{"compound": "NaLiMnSe2", "space_group": "No. 156", "method": "r2SCAN", "calculated band gap [eV]": 2.45}
{"compound": "Rb2RhBr2Cl4", "space_group": "No. 139", "method": "r2SCAN+rVV10", "field gradient Vzz (Br) [×10²¹ V/m²]": 39.5, "field gradient's asymmetry (Br)": 0.00, "quadrupole coupling size (Br) [MHz]": 295, "highest NQR line (Br) [MHz]": 147, "field gradient Vzz (Cl) [×10²¹ V/m²]": 20.2, "field gradient's asymmetry (Cl)": 0.14}
{"compound": "FeRh9Pt2", "space_group": "No. 123", "method": "r2SCAN", "electrons per atom (filled shells, Fe 3d)": 6.4, "band centre from the Fermi level (filled shells, Fe 3d) [eV]": -3.59, "electrons per atom (filled shells, Rh 4d)": 8.2, "band centre from the Fermi level (filled shells, Rh 4d) [eV]": -2.92, "electrons per atom (filled shells, Pt 5d)": 8.8, "band centre from the Fermi level (filled shells, Pt 5d) [eV]": -4.07}
{"compound": "(C10H10N2I)(PF6)", "space_group": "No. 12", "method": "r2SCAN+rVV10", "volume [Å³/atom]": 11.6, "experiment": "volume 12.43 Å³/atom (170 K, diffraction)"}
{"compound": "NbCo2Ru", "space_group": "P4/mmm", "method": "r2SCAN", "interband ε2 (0.5 eV)": 67, "interband ε2 (0.75 eV)": 44, "interband ε2 (1 eV)": 37, "interband ε2 (1.25 eV)": 36, "interband ε2 (1.5 eV)": 39, "interband ε2 (2 eV)": 35}
{"compound": "C13H15ClMoO3", "space_group": "No. 2", "method": "r2SCAN+rVV10", "mean Bader charge (Mo) [e]": 1.51, "mean Bader charge (H) [e]": 0.04, "mean Bader charge (C) [e]": 0.16, "mean Bader charge (O) [e]": -1.19, "mean Bader charge (Cl) [e]": -0.62}
{"compound": "Mg8Ni", "space_group": "No. 139", "method": "r2SCAN", "remark": "metallic, and in good metals electrons carry most of the heat", "bulk over shear modulus": 2.18, "longitudinal sound speed [km/s]": 5.50, "transverse sound speed [km/s]": 2.93, "mean sound speed [km/s]": 3.27, "Debye temperature [K]": 358, "minimum lattice thermal conductivity [W/(m K)]": 0.85}
{"compound": "NaLiLa2Ti4O12", "space_group": "No. 1", "method": "r2SCAN", "hole mass (at 2° from [1−10]) [m_e]": 1.7, "hole mass (at 2° from [110]) [m_e]": 2.2, "hole mass (normal to the ab plane) [m_e]": 43}
{"compound": "SrMg2AuGe", "space_group": "No. 107", "method": "r2SCAN", "nearest neighbours (Au–Ge) [Å]": 2.61, "nearest neighbours (Mg–Ge) [Å]": 2.75, "nearest neighbours (Sr–Ge) [Å]": 3.38}
{"compound": "LiBaF3", "space_group": "No. 221", "method": "r2SCAN", "gap slope with pressure [meV/GPa]": 22.4, "calculated gap slope with log volume [eV]": -1.80, "calculated least direct gap slope with log volume [eV]": -1.80, "hydrostatic bulk modulus [GPa]": 80.1, "experiment": "bulk modulus 74.24 GPa (cubic, 293 K, adiabatic, from single-crystal elastic constants, ultrasonic pulse)"}
{"compound": "Y3MgRu2", "space_group": "P4/mmm", "method": "r2SCAN", "calculated band gap [eV]": 0.00}
{"compound": "Y2Ni3Ru", "space_group": "R-3m", "method": "r2SCAN", "field gradient Vzz (Y) [×10²¹ V/m²]": 1.01, "field gradient's asymmetry (Y)": 0.00, "field gradient Vzz (Ni) [×10²¹ V/m²]": -2.13, "field gradient's asymmetry (Ni)": 0.34, "quadrupole coupling size (Ni) [MHz]": 8.35, "highest NQR line (Ni) [MHz]": 4.25}